Simulation summary

Pd$_{2}$ZnMn (space group Pmmm, no. 47) by PET-OMat-S (machine-learned potential) → heat of formation -0.41 eV per atom
CdZnSe2 (space group P3m1) by optB88-vdW (remark: doubtful: it includes the strain energy of another functional's geometry) → heat of formation -0.61 eV per atom
CoSi (space group Pmmn, no. 59) by GGA-PBEsol → heat of formation -0.53 eV per atom; vs measured: CoSi (P213): formation enthalpy = -95 kJ/mol (give or take 0.021, at 298 K, by Knudsen effusion mass spectrometry)
Al$_{2}$InSc$_{3}$N$_{6}$ (space group Cm, no. 8) by GGA-PBEsol → heat of formation -1.34 eV per atom
SnGeTe4 (space group Cmmm) by r²SCAN (remark: doubtful: it includes the strain energy of another functional's geometry) → heat of formation 0.17 eV per atom
TiW$_{2}$NbO$_{8}$ (space group Cmmm, no. 65) by r²SCAN (remark: doubtful: it includes the strain energy of another functional's geometry) → heat of formation -2.50 eV per atom
Ta$_{2}$LiCsO$_{6}$ (space group R3m, no. 160) by GGA-PBE (remark: doubtful: it includes the strain energy of another functional's geometry) → heat of formation -2.45 eV per atom
B$_{2}$NAs (space group P$\bar{6}$m2, no. 187) by r2SCAN+rVV10 → heat of formation 0.62 eV per atom
YScSi$_{2}$O$_{7}$ (space group C2, no. 5) by GGA-PBE → heat of formation -3.21 eV per atom
MnCsAs$_{2}$Te$_{7}$ (space group C2, no. 5) by vdW-DF-C09 (remark: doubtful: it includes the strain energy of another functional's geometry) → heat of formation -0.01 eV per atom
Sn$_{3}$GeSe$_{4}$ (space group Cm, no. 8) by r²SCAN (remark: doubtful: it includes the strain energy of another functional's geometry) → heat of formation -0.34 eV per atom
Pb3ZnSe4 (space group R-3m) by GGA-PBEsol → heat of formation -0.47 eV per atom